Computed values

Crystal & Symmetry & Case & Theory & Remark & Result & experimental value \\
\hline
triclinic Cd$_{4}$GaP$_{7}$ & No. 1 & middle pair & optB86b-vdW & doubtful: it includes the strain energy of another functional's geometry & interaction energy of the pair (negative for attraction) -0.206 eV & - \\
orthorhombic Mg$_{6}$CuGa & No. 38 & manganese-on-magnesium substitution (Mn$_{\mathrm{Mg}}$) (site 2 of 4), 1 in 24 & PET-OMat-S (machine-learned potential) & - & substitution energy 0.53 eV & - \\
M-yttrium tantalate & - & - & DD-RSH-CAM & - & computed widest gap near the Fermi level 6.746 eV; computed gap between filled and empty levels 6.746 eV & band gap = 5.0 eV (transmittance) \\
monoclinic SnAsTe$_{3}$ & No. 11 & - & SevenNet-l3i5 (machine-learned potential) & doubtful: it relaxed to a cell whose proportions differ from the given one's by over 8% & energy of formation -0.10 eV/atom & - \\